Calculated properties

VAsO4 (Pbcn, No. 60) by r2SCAN meta-GGA -> magnetic moment 0.00 μB per atom
InTe (R3m, No. 160) by HSE06+D3 -> magnetic moment 0.00 μB per atom
Nd2NiMnO6 (P21/c) by r²SCAN+U (remark: 4f moments left out) -> magnetic moment 0.50 μB per atom
wurtz-stannite CdLi2GeO4 by HSE06 hybrid DFT -> magnetic moment 0.00 μB per atom
Mg2In6Sn (P-1) by r²SCAN+rVV10 -> magnetic moment 0.00 μB per atom
GeSeS (I2_12_12_1, No. 24) by r2SCAN meta-GGA -> magnetic moment 0.00 μB per atom
RhBi5Ag18Se18 (P1, No. 1) by r²SCAN+rVV10 -> magnetic moment 0.00 μB per atom
perovskite PdLaO3 by r²SCAN+rVV10 -> magnetic moment 0.00 μB per atom
AlNi2Er2 (Immm, No. 71) by r2SCAN meta-GGA (remark: 4f moments left out) -> magnetic moment 0.00 μB per atom
Y5W2O12 (C2/m) by r²SCAN+U (remark: the magnetic order is undecided) -> magnetic moment 0.05 μB per atom
Cu2LaSb2 (Cmcm, No. 63) by r²SCAN+rVV10 -> magnetic moment 0.00 μB per atom
AlAg2Sr2 (Fdd2, No. 43) by revTPSS -> magnetic moment 0.00 μB per atom
Ru2CaGeN (Cmcm, No. 63) by r2SCAN meta-GGA -> magnetic moment 0.00 μB per atom
BiMn2O5 (Pbam) by r2SCAN meta-GGA -> magnetic moment 0.00 μB per atom
Ga5Rh2Sc5 (Immm, No. 71) by r2SCAN meta-GGA -> magnetic moment 0.00 μB per atom
IrHf2N2 (P-3m1, No. 164) by r2SCAN meta-GGA -> magnetic moment 0.00 μB per atom
YInS3 (P21/m) by HSEsol -> magnetic moment 0.00 μB per atom
WBi2O6 (C2/m, No. 12) by HSE06+D3 -> magnetic moment 0.00 μB per atom
Ga3Ti2 (P4/m, No. 83) by r2SCAN meta-GGA -> magnetic moment 0.00 μB per atom
OF2 (Aea2, No. 41) by r²SCAN+rVV10 -> magnetic moment 0.00 μB per atom
Nb2Bi4O11 (P-1, No. 2) by r2SCAN meta-GGA -> magnetic moment 0.00 μB per atom
Ba2TiO4 (I4/mmm) by r2SCAN meta-GGA -> magnetic moment 0.00 μB per atom
RuTeSe (P2_13, No. 198) by r2SCAN meta-GGA -> magnetic moment 0.00 μB per atom
LiZr4Se8 (R-3m) by r2SCAN meta-GGA -> magnetic moment 0.00 μB per atom
PdNi3 (I4/mmm, No. 139) by r2SCAN meta-GGA -> magnetic moment 0.67 μB per atom; vs measured: Ni0.75Pd0.25 (alloy, Fm-3m): saturation moment per atom = 0.59 μB
antifluorite Mg2Sn (Fm-3m) by r2SCAN meta-GGA -> magnetic moment 0.00 μB per atom
Bi3AsS6 (P21/m) by r2SCAN meta-GGA -> magnetic moment 0.00 μB per atom
Y3Ni2In3 (P-62m) by r2SCAN meta-GGA -> magnetic moment 0.00 μB per atom
Rh3Fe3Ge2 (Pmmm, No. 47) by r2SCAN meta-GGA -> magnetic moment 1.31 μB per atom
V7CoBi8O32 (P1, No. 1) by r2SCAN meta-GGA -> magnetic moment 0.00 μB per atom
InMg2PN4 (Pmn2_1, No. 31) by r2SCAN meta-GGA -> magnetic moment 0.00 μB per atom
Ag2HgSiSe4 (I-4) by r²SCAN+rVV10 -> magnetic moment 0.00 μB per atom